- Pt (Fm-3m): DFT (PBE) mean atomic volume 15.6 Å³/atom; vs experiment: volume = 15.08 Å³/atom (diffraction)
- TiMo (C2/m, monoclinic): DFT (LDA) mean atomic volume 15.2 Å³/atom